Simulation summary

- Ti3Te (Pm-3m), (111) surface, 14.1 Å film: r2SCAN+SOC density of states within about 0.2 eV of the Fermi energy 1.142 states/eV per atom
- Ga2Al3BSb6 (Cm): GGA-PBEsol ΔEf 0.03 eV per atom
- Al6PAs5 (C2): LDA (remark: doubtful: it includes the strain energy of another functional's geometry) ΔEf -0.49 eV per atom
- Sr2Ag3In4Sn (P-4m2), V_Ag⁰ defect (5-fold site), 30-atom cell: r2SCAN+SOC density of states within about 0.4 eV of the Fermi energy 0.417 states/eV per atom
- BaAgCuSb2, (100)-oriented film, about 7 Å thick (on the ordered crystal's own axes), with Co for the outermost Cu: r²SCAN magnetization M 0.25 μB per atom
- B20 NiSi (P213), Ge substituting for Si, 1 in 16: PET-MAD-S 1.6 (machine-learned potential) substitutional energy 0.69 eV
- SrCr2As2 (I4/mmm), neutral H interstitial, 25-atom cell, from the pure elements: r²SCAN (remark: not the ground state) formation enthalpy 0.20 eV
- Zr6VGa2 (P-62m), (10-10) slab, 13.0 Å film: MACE-MPA-0 (machine-learned potential) γ_surf 1.54 J m⁻²
- Cd2ZnSe3 (P3m1), (11-20) slab, 8.4 Å film: HSE calculated band gap 2.38 eV [expt.: bulk Cd2ZnSe3 (alloy, P63mc): band gap = 1.99 eV (295 K, photoluminescence)]
- Mg2Cd4S3Se3 (P3m1), V_Se⁰ defect (next to 3 Cd and 1 Mg), 48-atom cell: HSE calculated largest Eg near the Fermi energy 1.676 eV, calculated energy of the lowest unoccupied state relative to the highest occupied state 1.676 eV
- RuB (I41md), (110) surface, 7.0 Å film: r²SCAN average nearest-neighbor distance ⟨dNN⟩ 1.957 Å, height difference between the highest and lowest nuclei in the film 5.854 Å, minimum interatomic distance 1.733 Å
- InGaTe3 (Cmc21): r²SCAN median optical excitation energy 3.585 eV